Simulation summary

## InGa4NAs4 in Cm, neutral gallium vacancy (site 3 of 4), 30 atoms per supercell, pure elements as reference
GAM results
remark: doubtful: it includes the strain energy of another functional's geometry
defect formation energy: 2.42 eV

## Zr4Si5Ge3 in Cm
r²SCAN results
bulk modulus: 124 GPa

## KC2N2I in C2/m, neutral nitrogen vacancy, supercell size: 24 atoms
AM05 results
net spin moment of the cell: 0.999 μB
largest spin moment on one atom: 0.457 μB

## Ba2NH in P-3m1
GGA-PBEsol results
volume: 21.8 Å³ per atom
experimental value: Ba2NH (R-3m): volume 23.97 Å³/atom (293 K, diffraction)

## Cu2ZnSiS3Se in Cm, (010) surface, 3.7 Å film
r²SCAN+D3(BJ) results
electron affinity: 3.38 eV

## Zr2TiIr2In3 in Amm2, niobium-for-zirconium substitution, 1-in-6 replacement
GGA-PBEsol results
density of states within about 0.4 eV of the Fermi level: 0.519 states/eV per atom

## ZrNbO4F in C2/m
MACE-MPA-0 (machine-learned potential) results
volume: 19.3 Å³ per atom

## Ag8Zn2Ga in C2/m
HSE results
calculated band gap: 0.00 eV